1. zirconium hydride (ZrH₄) (space group Cmcm): DFT (LDA) volume 9.3 Å³ per atom
2. Sr3MgPtO6 (space group R-3c), -0.8% uniaxial strain along [1-100]: DFT (LDA) volume 12.9 Å³ per atom [measured: unstrained Sr3MgPtO6 (R-3c): volume = 13.56 Å³/atom (293 K, diffraction)]
3. sodium osmium oxide (Na₂OsO₄) (space group P6̄2m): SevenNet-l3i5 (machine-learned potential) volume 12.3 Å³ per atom
4. ordered Sc₀.₅Al₀.₅N (space group P3m1): PET-OMat-S+D3(BJ) (machine-learned potential) volume 12.3 Å³ per atom